DFT results

Q: What does DFT-HSE06 give for ullmannite-type IrSbS?
A: The electronic dielectric constant is 13.2, the index of refraction is 3.64, the birefringence Δn is 0.000, the electronic zero-frequency reflectivity R(0) is 0.324 and the optical polarizability is 10.7 Å³ per formula unit.

Task: estimate the DFT-HSE06 result for Sr4OF6 (P4_2/nmc, #137).
Answer: electronic dielectric constant 2.22, index of refraction 1.49, birefringence Δn 0.008, electronic zero-frequency reflectivity R(0) 0.039 and optical polarizability 13.3 Å³ per formula unit

Task: estimate the DFT-HSE06 result for magnesium molybdate (MgMoO4) (Cmcm, #63).
Answer: electronic dielectric constant 3.13, index of refraction 1.77, birefringence Δn 0.030, electronic zero-frequency reflectivity R(0) 0.077 and optical polarizability 7.79 Å³ per formula unit
Measurements on MgMoO4 (C2/m) find a refractive index of 1.84 (powder, at 589 nm, greatest principal value, grain immersion in white light).

Q: What does DFT-r2SCAN give for zinc tin phosphide (ZnSnP2) (P-4m2, #115)?
A: The electronic dielectric constant is 10.7, the ε_ionic is 2.25, the index of refraction is 3.27, the birefringence Δn is 0.027, the electronic zero-frequency reflectivity R(0) is 0.282 and the optical polarizability is 16.5 Å³ per formula unit.
In the lab, ZnSnP2 (sphalerite, F-43m) shows an electronic permittivity of 8.3.

Q: What does DFT-HSE06 give for Cu2C5NH4SBr (Pc, #7)?
A: The electronic dielectric constant is 3.82, the index of refraction is 1.96, the birefringence Δn is 0.267, the electronic zero-frequency reflectivity R(0) is 0.105 and the optical polarizability is 21.0 Å³ per formula unit.

Q: What does DFT-HSE06 give for AgSrP (P6_3/mmc, #194)?
A: The electronic dielectric constant is 9.89, the index of refraction is 3.14, the birefringence Δn is 0.548, the electronic zero-frequency reflectivity R(0) is 0.268 and the optical polarizability is 12.5 Å³ per formula unit.

Q: What does DFT-HSE06 give for Pt3CaO6 (Cmmm, #65)?
A: The electronic dielectric constant is 7.76, the index of refraction is 2.79, the birefringence Δn is 0.461, the electronic zero-frequency reflectivity R(0) is 0.223 and the optical polarizability is 19.6 Å³ per formula unit.

Task: estimate the DFT-HSE06 result for Ta3YO9 (P2_1/m, #11).
Answer: electronic dielectric constant 4.52, index of refraction 2.13, birefringence Δn 0.094, electronic zero-frequency reflectivity R(0) 0.130 and optical polarizability 20.7 Å³ per formula unit